Calculated properties

At the PBEsol level, Ga4Al4P7As (space group P3m1) (+0.5% uniaxial strain along [0001]) shows a hole mass (harmonic mean over directions) of 0.273 m_e, an energy relative to the unstrained cell of 0.233 meV/atom and a uniaxial stress, positive in tension of 0.803 GPa.

As measured, Ir (Fm-3m) at ambient pressure has a band gap of 0 eV (a metal, no gap). At the WC level, hcp Ir (space group P63/mmc) (at 5 GPa) shows a computed band gap of 0.0 eV.